Calculated properties

tetragonal PdMoZr2 (P4/mmm) / DFT (PBEsol) / V/N 18.0 Å³ per atom
trigonal PtTi2S2Se4 (P3m1) / rVV10 / C33 40.13 GPa / C44 15.02 GPa / Hill-averaged Poisson ratio 0.253
rhombohedral CaMgS2 (R-3m) / r2SCAN meta-GGA (remark: without LO-TO splitting) / ω_max(Γ) 317 1/cm
orthorhombic NiMoCoAl (Pmmm) / DFT-LDA / density of electronic states g(E) within roughly 0.2 eV on either side of the Fermi level 1.377 states/eV per atom / ⟨vF⟩ 2.198 10⁵ m/s / spin polarization ratio near the Fermi energy 10.25 % / largest local spin magnetic moment μ_spin 0.403 μB
delta-GaSe (P63mc), uniaxial strain ∥ [11-20]: +2% / SCAN / calculated bandgap energy 1.17 eV [lab value: GaSe (P63mc): band gap 3.0 eV (film, 2 layers, 77 K, scanning tunnelling spectroscopy)]
trigonal ZnCd2Te3 (P3m1), +1% biaxial strain parallel to (0001), zero out-of-plane strain / Stillinger-Weber (force field) / lowest Γ-point phonon frequency excluding acoustic modes (imaginary reported as negative) 42.64 1/cm
monoclinic ordered Ba1.5Sr0.5ZnBiSb (Pm) / r2SCAN meta-GGA / formation energy -0.96 eV per atom
tetragonal Pt3CaB (P4mm) / r2SCAN+D3(BJ)-ATM / formation energy -0.78 eV per atom
cubic VTaSc6O2 (Fm-3m) / r2SCAN+rVV10 / density of electronic states g(E) within roughly 0.2 eV on either side of the Fermi level 0.872 states/eV per atom / spin polarization ratio near the Fermi energy -31.28 % / largest local spin magnetic moment μ_spin 2.965 μB
trigonal Ga2AgPd2Y (P-3m1) / optB88-vdW / V/N 18.1 Å³ per atom
monoclinic K2GeSeTe (P21/m) / BLYP / conduction-band effective mass 0.33 m_e
tetragonal Ga2CuCo (I-4m2) / r2SCAN meta-GGA / density of electronic states g(E) within roughly 0.2 eV on either side of the Fermi level 0.341 states/eV per atom / ⟨vF⟩ 5.226 10⁵ m/s
PtCu2Al (P4/mmm) / EAM (force field) (remark: doubtful: it relaxed to a cell whose proportions differ from the given one's by over 8%) / isotropic shear modulus μ (Hill approximation) 36.24 GPa / VRH Young's modulus 99.24 GPa / C11 162.0 GPa / C12 105.8 GPa / C13 117.2 GPa / C33 135.9 GPa
tetragonal CdK2SiTe4 (I-42m) / PET-OMAD-S (machine-learned potential) / formation energy -0.58 eV per atom
orthorhombic Ga3Ni3Ir3MgLi2 (Imm2) / PET-OMat-S (machine-learned potential) / polycrystalline shear wave velocity 2.487 km/s / elastic Debye temperature θD 353.1 K
SrCa3Te2S2 (Cmmm) / PET-MAD-S 1.6 (machine-learned potential) / polycrystalline shear wave velocity 2.850 km/s / elastic Debye temperature θD 305.6 K
cubic InNi4Y (F-43m) / r2SCAN meta-GGA / formation energy -0.37 eV per atom
orthorhombic GaCuC4P2N2 (Cmm2) / HSE06 hybrid DFT / calculated bandgap energy 4.09 eV
monoclinic Sn3Pb3SeS5 (Cm), +1.5% biaxial strain parallel to (100), zero out-of-plane strain / DFT (PBEsol) / strain energy 3.176 meV per atom / mean biaxial stress (tension positive) 1.248 GPa
W3SSe5 (P3m1) / rVV10 / density of electronic states g(E) within roughly 0.2 eV on either side of the Fermi level 0.419 states/eV per atom / isotropic shear modulus μ (Hill approximation) 26.25 GPa / VRH Young's modulus 66.57 GPa / C11 142.9 GPa / C12 3.50 GPa / C13 30.33 GPa
rhombohedral Ni3Ca2As (R-3m) / HSE06 hybrid DFT / calculated bandgap energy 0.00 eV
tetragonal GaTlLi2Se4 (I-4) / r2SCAN+D4 / conduction-band effective mass 0.27 m_e
tetragonal ZrBa2GeO6 (P4/mmm) / DD-r2SCANH / calculated minimum direct band gap 4.416 eV
Pd2AuSn2 (P-3m1) / HISS+SOC / calculated bandgap energy 0.00 eV
Fe4AlGe3 (Im-3m) / r2SCAN meta-GGA / V/N 11.4 Å³ per atom
trigonal ordered Cd0.625Hg0.125Zn0.25Te (P3m1) / DFT (PBEsol) / hole effective mass (harmonic mean over directions) 0.129 m_e / isotropic shear modulus μ (Hill approximation) 15.10 GPa / VRH Young's modulus 40.53 GPa / C11 62.71 GPa / C12 33.82 GPa
monoclinic BiSbTe2Br2 (Pm) / MACE-MPA-0+D3(BJ) (machine-learned potential) / lowest Γ-point phonon frequency excluding acoustic modes (imaginary reported as negative) 45.84 1/cm
hexagonal InScO3 (P63/mmc) / HSE06 hybrid DFT / calculated bandgap energy 3.56 eV
trigonal Sn6SiC (P3m1), (0001) biaxial strain, ε = -0.75% / GFN1-xTB (tight binding) (remark: without LO-TO splitting) / ω_max(Γ) 532 1/cm
trigonal PdTiTe4 (P-3m1) / PET-OMat-S (machine-learned potential) / bulk modulus K 33 GPa
monoclinic ordered CdSiAs0.5Sb1.5 (C2) / r2SCAN+rVV10 / hole effective mass (harmonic mean over directions) 0.106 m_e
Sr2AgAuPd2Si4 (C222) / SevenNet-l3i5 (machine-learned potential) / bulk modulus K 87 GPa